1. Ni2GeSi [P2_1/m]: PBEsol cell volume per atom 12.4 Å3/atom
2. WVN2 (tungsten vanadium nitride) [Pmma]: r2SCAN cell volume per atom 9.4 Å3/atom
3. MgZn3O4 (magnesium zinc oxide) [Amm2], uniaxial [010] strain of -0.8%: r2SCAN cell volume per atom 11.8 Å3/atom
4. YSi2NbO8 [I-4]: MACE-MPA-0 (machine-learned potential) cell volume per atom 10.4 Å3/atom
5. MgZnO2 (magnesium zinc oxide) [P3m1], P3m1 configuration, 33% heteroatomic pairs: MACE-MPA-0 (machine-learned potential) cell volume per atom 12.3 Å3/atom
6. TaMo5N6 (tantalum molybdenum nitride) [C2/m]: LDA cell volume per atom 9.7 Å3/atom
7. elemental sulfur [P3_221], under an applied pressure of 4.5 GPa: PET-OMat-S+D3(BJ) (machine-learned potential) cell volume per atom 19.0 Å3/atom [experimental value: S (Fddd) at ambient pressure: volume = 25.52 Å³/atom (diffraction)]
8. ZrTaTi2Si4 (zirconium tantalum titanium silicide) [Pmmm]: PET-MAD-S 1.6 (machine-learned potential) cell volume per atom 15.7 Å3/atom
9. Au3Pd2Cu2Al2 intermetallic [P3m1]: PBEsol cell volume per atom 14.8 Å3/atom
10. TaNbAl10 intermetallic [P312], under biaxial strain of +1.5% in the (0001) plane: PET-OMAD-S (machine-learned potential) cell volume per atom 16.2 Å3/atom
11. Ni2Cu3 intermetallic [C2/m], under biaxial strain of +1.2% in the (001) plane: EAM (force field) cell volume per atom 11.8 Å3/atom
12. NbSnS4 (niobium tin sulfide) [C2/m]: PBE+D3(BJ) cell volume per atom 21.0 Å3/atom